Computed values

When HfTa2Mo2C5 [C2/m] (+1.5% shear strain between [100] and [010]) is calculated with r2SCAN, the density of states within about 0.2 eV of the Fermi level is 0.280 states/eV per atom.
When β′-AgZn [Pm-3m] is calculated with PBE, the density of states within about 0.2 eV of the Fermi level is 0.250 states/eV per atom and the mean Fermi velocity is 14.02 10⁵ m/s.
When In2AlNAs2 [Imm2] (+3.6% shear strain between [001] and [010]) is calculated with r2SCAN, the density of states within about 0.2 eV of the Fermi level is 0.047 states/eV per atom, the energy relative to the unstrained cell is 3.741 meV/atom and the shear stress is 1.564 GPa.
We ran PBEsol on a freestanding sheet of TaS2 (-1% biaxial strain in its plane) and found that its density of states within about 0.2 eV of the Fermi level is 0.495 states/eV per atom.
We ran PBEsol on Ba2Hg3As2O2 [I4/mmm] (remark: doubtful) and found that its density of states within about 0.2 eV of the Fermi level is 0.109 states/eV per atom.
We ran optB88-vdW on ordered Hf0.6Zr0.4N [R-3m] and found that its density of states within about 0.2 eV of the Fermi level is 0.337 states/eV per atom.
We ran r2SCAN on LaB6 [Pm-3m] and found that its density of states within about 0.2 eV of the Fermi level is 0.124 states/eV per atom.
When RuNiCu [Fmm2] is calculated with LDA, the density of states within about 0.2 eV of the Fermi level is 1.431 states/eV per atom and the mean Fermi velocity is 2.596 10⁵ m/s.
We ran LDA on FePtNi2 [Pmmm] (+1.2% biaxial strain in the (001) plane) and found that its density of states within about 0.2 eV of the Fermi level is 1.239 states/eV per atom, its mean Fermi velocity is 2.446 10⁵ m/s, its spin polarisation near the Fermi level is -45.33 %, its largest spin moment on one atom is 2.670 μB, its energy relative to the unstrained cell is 3.924 meV/atom and its mean in-plane stress, positive in tension is 4.452 GPa.
We ran PBE on CuGe2SnO5 [P3m1] and found that its density of states within about 0.2 eV of the Fermi level is 0.243 states/eV per atom, its spin polarisation near the Fermi level is -28.60 % and its largest spin moment on one atom is 0.110 μB.
When ordered Hf0.5Ti0.5TaSi2 [Pmm2] is calculated with LDA, the density of states within about 0.2 eV of the Fermi level is 0.434 states/eV per atom.
When BaSrNbTiO6 [P4mm] is calculated with revPBE, the density of states within about 0.2 eV of the Fermi level is 0.198 states/eV per atom.
We ran WC on bct Sn [I4/mmm] (started as Immm) and found that its density of states within about 0.2 eV of the Fermi level is 0.563 states/eV per atom and its mean Fermi velocity is 14.54 10⁵ m/s.
When WMoGe2Si2 [P4mm] is calculated with PBEsol, the density of states within about 0.2 eV of the Fermi level is 0.148 states/eV per atom.
When Fe3NiB4 [Cm] is calculated with PBE, the density of states within about 0.2 eV of the Fermi level is 0.626 states/eV per atom, the spin polarisation near the Fermi level is -20.68 % and the largest spin moment on one atom is 1.084 μB.
When TiWO5 [Amm2] (+3% biaxial strain in the (010) plane, other dimensions held) is calculated with PBE (remark: doubtful: the cell's symmetry or starting geometry may have kept it from a lower structure), the density of states within about 0.2 eV of the Fermi level is 0.084 states/eV per atom.
When TiNbSi2 [Immm] is calculated with optB86b-vdW, the density of states within about 0.2 eV of the Fermi level is 0.481 states/eV per atom and the mean Fermi velocity is 5.448 10⁵ m/s.
We ran PBE on a sheet of SnGa2Te4 and found that its density of states within about 0.2 eV of the Fermi level is 0.299 states/eV per atom.
When NiAs-type NiTe [P63/mmc] is calculated with r2SCAN, the density of states within about 0.2 eV of the Fermi level is 0.596 states/eV per atom and the mean Fermi velocity is 4.986 10⁵ m/s.
When ordered Hf0.25Ti0.75Si0.5Ge0.5 [Pm] (-2.25% biaxial strain in the (001) plane) is calculated with PBEsol, the density of states within about 0.2 eV of the Fermi level is 0.325 states/eV per atom, the energy relative to the unstrained cell is 13.49 meV/atom and the mean in-plane stress, positive in tension is -6.116 GPa.
We ran PBEsol on Fe4Ni [R-3m] (at 4.5 GPa) and found that its density of states within about 0.2 eV of the Fermi level is 1.520 states/eV per atom, its spin polarisation near the Fermi level is 3.49 % and its largest spin moment on one atom is 2.026 μB.
When CoRuAl2 [P4/mmm] is calculated with PBEsol, the density of states within about 0.2 eV of the Fermi level is 0.549 states/eV per atom, the mean Fermi velocity is 4.055 10⁵ m/s, the shear modulus (Hill average) is 117.8 GPa, the Young's modulus (Hill average) is 296.3 GPa, the elastic constant C11 is 323.0 GPa and the elastic constant C12 is 134.5 GPa.
When WSiC2 [P3m1] is calculated with r2SCAN, the density of states within about 0.2 eV of the Fermi level is 0.366 states/eV per atom, the shear modulus (Hill average) is 95.28 GPa, the Young's modulus (Hill average) is 253.1 GPa, the elastic constant C11 is 417.3 GPa, the elastic constant C12 is 141.7 GPa and the elastic constant C13 is 141.2 GPa.
When BaMn2As2 [I4/mmm] is calculated with PBEsol (remark: not the ground state), the density of states within about 0.2 eV of the Fermi level is 0.722 states/eV per atom, the spin polarisation near the Fermi level is -16.47 % and the largest spin moment on one atom is 1.861 μB. Measurements on BaMn2As2 (tetragonal ThCr2Si2-type, I4/mmm) find an ordered moment of 3.88 μB (for Mn, 10 K, neutron powder diffraction).